First-principles data

Q: What does r²SCAN give for Pt₅SbP (P4/mmm)?
A: The heat of formation is -0.27 eV per atom.

Task: estimate the PBE result for the Ag contact to GaP(110) with 1 monolayers of interfacial AlP.
Answer: n-type SBH 1.72 eV, midgap state density (log10) 13.96 per eV and cm², work of separation W_sep 1.45 J/m² and pinning parameter S 0.11

Task: estimate the r²SCAN result for an IrPtSi(210) slab (Pnma).
Answer: surface energy 1.68 J/m²

Task: estimate the HSE result for CsAu(IO3)4 (P-1).
Answer: computed bandgap 3.16 eV
In experiments on CsAu(IO3)4 (C2), the band gap is 2.6 eV.

Task: estimate the GGA-PBE result for a LaTh₂(0001) slab (P6/mmm).
Answer: surface energy 0.98 J/m²

Q: What does HSE give for LaScSe3 (Pnma)?
A: The computed bandgap is 2.26 eV.

Task: estimate the GGA-PBE result for a surface of H₃C–Si–O–Si–OH dimers strained by +1.5%.
Answer: strain and steric energy -0.02 eV per dimer and ionization energy EI 4.05 eV

Q: What does r²SCAN give for KRhAsF (P4/mmm)?
A: The magnetic moment per atom is 0.00 μ_B/atom.